Co1 Ni3 Si8 in Cmmm, orthorhombic, +1.6% [010] uniaxial strain, lateral dimensions fixed by DFT (PBE) → electronic DOS in a window of about ±0.4 eV centered on the Fermi energy 0.207 states/eV per atom
CaTiB4C4 in P4/m, -3% biaxial strain in the (001) plane, other dimensions held by DFT-LDA → calculated band gap Eg 0.00 eV
PbTaVS6, sheet by DFT-LDA → average nearest-neighbor distance 2.399 Å, vertical distance between the top and bottom atoms 2.834 Å, lattice parameter a 6.216 Å, mean bond length between the Pb site and its 6 nearest neighbours 2.834 Å
Al3 As2 P1 in P3m1, trigonal by PBE+D3(BJ) → CBM effective mass 0.32 mₑ
Bi2 Ga1 In1 in R3m, rhombohedral, at the lattice parameters of InGaSb₂ by RPBE+D3 → electronic DOS in a window of about ±0.2 eV centered on the Fermi energy 0.092 states/eV per atom
LuGa2AlO6 in Cm by MACE-MPA-0+D3(BJ) (machine-learned potential) → E_form -2.77 eV per atom
Cd3 Ge3 Ni4 in P2/m, monoclinic, under 20 GPa pressure by DFT (PBEsol) → largest Cd–ligand distance in the first coordination shell 2.997 Å, relative volume change -11.40 %
Fe1 Ga2 La1 O6 in I4̄2m, tetragonal by DFT (PBE) (remark: doubtful: it includes the strain energy of another functional's geometry) → E_form -1.84 eV per atom
La1 O3 Y1 in P3m1, trigonal, +3% biaxial strain parallel to (0001), zero out-of-plane strain by GW (G₀W₀@PBE) → calculated band gap Eg 5.48 eV
S7 Se1 W4 in P3m1, trigonal, -1% isotropic strain within the (0001) plane by PBE+D3(BJ) → hole eff. mass (directional harmonic avg.) 0.869 mₑ, energy relative to the unstrained structure 3.406 meV per atom, average in-plane stress (tensile positive) -3.031 GPa
YVS6, sheet, +1.2% biaxial strain in its plane by r²SCAN+rVV10 (remark: doubtful: the average over energy may be far from the value at the Fermi level itself, and can even change the other way) → electronic DOS in a window of about ±0.2 eV centered on the Fermi energy 0.253 states/eV per atom
Al1 B2 Ga1 N4 in Amm2, orthorhombic, +1% strain applied along the [001] axis by DFT (r2SCAN) → hole eff. mass (directional harmonic avg.) 0.617 mₑ, energy relative to the unstrained structure 1.086 meV per atom, σ_uniaxial (tensile > 0) 4.397 GPa
λ-MnO₂ by DFT (PBEsol) → largest atomic spin magnetic moment 2.760 μB; vs experimental value: MnO2 (P42/mnm): ordered moment 2.34 μB (for Mn)
WC in P63mc by DFT (r2SCAN) → atomic volume 12.6 Å^3/atom; vs experimental value: WC (P-6m2): volume 10.32 Å³/atom (diffraction)
GaAl3O6 in R3, -2.4% biaxial strain in the (0001) plane by DFT (PBE) → calculated minimum direct energy gap 4.936 eV; vs experimental value: GaAl3O6 (alloy, R-3c): band gap 7.88 eV (film, XPS energy-loss onset)
wurtzite GaAs, +3% isotropic strain within the (0001) plane by PBE+D3(BJ) → atomic volume 24.3 Å^3/atom; vs experimental value: unstrained GaAs (F-43m): volume 22.59 Å³/atom (diffraction)
Cl6 Cs2 Hf1 in Fm3̄m, cubic by DFT (PBE) → lowest optical-branch frequency at the BZ center (negative for an imaginary mode) 31.87 1/cm, average electronic part of the relative permittivity 2.695, mean long-wavelength refractive index 1.642, Δn (ne − no) 0.000
MgZn3O4 in Amm2 by DFT (PBE) → calculated band gap Eg 1.14 eV; vs experimental value: Mg0.25Zn0.75O (alloy, wurtzite, P63mc): band gap 3.8 eV (film, 300 K, optical absorption)
Ge1 Hf1 O8 Si2 in I4̄m2, tetragonal, -0.8% isotropic strain within the (001) plane by DFT (PBE) → lattice parameter a 6.394 Å, c lattice constant 6.069 Å, mass density 5.827 g/cm³, average nearest-neighbor distance 1.706 Å, shortest O–neighbor distance in the first coordination shell 1.625 Å, largest O–ligand distance in the first coordination shell 1.657 Å
Au2 Bi1 in Fd3̄m, cubic by TPSS (remark: doubtful: it includes the strain energy of another functional's geometry) → E_form -0.07 eV per atom
Hf1 Se2 Sn1 Te2 in Pm, monoclinic, +1.2% isotropic strain within the (100) plane by r²SCAN+D3(BJ) → largest Te–ligand distance in the first coordination shell 2.961 Å, strain along the (100) plane normal -0.975 %
Ir1 Ru3 in Pmm2, orthorhombic by DFT (r2SCAN) (remark: doubtful) → mean magnitude of the group velocity on the Fermi surface 5.590 10⁵ m/s
zinc blende GaP in F4̄3m, cubic by SevenNet-0 (machine-learned potential) → bulk modulus B 71 GPa; vs experimental value: bulk modulus 88.7 GPa
Mo1 N2 W1 in P6̄m2, hexagonal, at the lattice parameters of CrWN₂ by DFT-LDA → electronic DOS in a window of about ±0.2 eV centered on the Fermi energy 0.440 states/eV per atom, mean magnitude of the group velocity on the Fermi surface 7.272 10⁵ m/s
matlockite-type BaFCl by PW91 → hole eff. mass (directional harmonic avg.) 1.558 mₑ
ScGeSbTe4 in I-4m2 by DFT (PBEsol) → E_form -0.35 eV per atom
wurtzite MgO, +2.25% shear deformation between [11̄00] and [112̄0] by GLLB-SC → calculated minimum direct energy gap 6.934 eV; vs experimental value: unstrained MgO (rock-salt, Fm-3m): band gap 8.0 eV (approximate value)
La2 Ni1 S6 Zn1 in R3̄, rhombohedral, under 2 GPa pressure by DFT (r2SCAN) → D(EF) 0.351 states/eV per atom
Al2 P1 Sb1 in P4̄m2, tetragonal by MACE-MPA-0 (machine-learned potential) → atomic volume 24.7 Å^3/atom
Si11 Sn1 in Cm, monoclinic by MACE-MPA-0 (machine-learned potential) → atomic volume 21.6 Å^3/atom
O6 Pb2 Sn1 Ti1 in R3m, rhombohedral, at the lattice parameters of Pb₂ZrSnO₆ by PBEsol+U → calculated band gap Eg 2.22 eV
Ag3Cu3Bi2 in Pmm2, -1.5% biaxial strain in the (001) plane by DFT (PBE) → atomic volume 19.1 Å^3/atom